Computed values

## IrNi₇Ge₂Si₆ (Pm), biaxially strained by +3% in the (001) plane
r²SCAN+rVV10 results
density of states within about 0.4 eV of the Fermi energy: 0.288 states/eV per atom

## zinc blende AlP, biaxially strained by -2.4% in the (110) plane
HSE06 results
theoretical energy band gap: 2.0 eV
experimental value: unstrained AlP (F-43m): band gap 2.45 eV (300 K, indirect)

## Pb₂In₂O₅ (Ima2)
RPBE results
electron band mass: 0.43 m₀

## hcp Cu, biaxially strained by +2.25% in the (101̄0) plane
SevenNet-l3i5 (machine-learned potential) results
cell volume per atom: 12 Å³/atom
experimental value: unstrained Cu (Fm-3m): volume 11.58 Å³/atom (diffraction)

## PdFe (Pm3̄m)
PW91 results
remark: not the ground state
density of states within about 0.2 eV of the Fermi energy: 1.371 states/eV per atom
mean Fermi velocity ⟨vF⟩: 2.955 10⁵ m/s
spin polarization near EF: -83.43 %
highest spin moment of any atom: 3.021 μB
experimental value: PdFe (CuAuI type, P4/mmm): ordered moment 2.85 μB (for Fe)

## PbPTe₃ (P2₁/c)
PBEsol results
mass density: 6.806 g/cc
avg. NN distance rNN: 2.586 Å
cell parameter a: 7.512 Å
b: 7.962 Å
c-axis lattice parameter: 12.20 Å
lattice angle β of the conventional cell: 123.9 deg
experimental value: PbPTe3 (phase not stated): density 6.73 g/cm³

## LuGaO₃ (C2/m)
PBEsol results
remark: doubtful
harmonic average of the effective mass of holes over crystal directions: 1.443 m₀

## Pd, under uniaxial strain of +1% in the [111] direction
MEAM (force field) results
cell volume per atom: 15 Å³/atom
experimental value: unstrained Pd (Fm-3m): volume 14.75 Å³/atom (diffraction)

## ordered W₀.₅Mo₀.₅SSe (P6̄m2), under uniaxial strain of +1.5% in the [11̄00] direction
PBE+D3(BJ) results
harmonic average of the effective mass of holes over crystal directions: 0.724 m₀
strain-induced change in total energy: 2.612 meV atom⁻¹
applied uniaxial stress (σ > 0 for tension): 2.974 GPa

## Mo₄O₅ (I4/m)
PBE results
remark: doubtful: the cell's symmetry or starting geometry may have kept it from a lower structure
formation energy from the elements: -1.0 eV per atom

## Pb₂NCl (R3̄m)
PET-OMAD-S (machine-learned potential) results
formation energy from the elements: -0.1 eV per atom

## Al₂O₃ (R3̄), [11̄00], [0001] shear strain component = +3%
PET-OMat-S (machine-learned potential) results
strain-induced change in total energy: 2.381 meV atom⁻¹
stress in shear: 2.723 GPa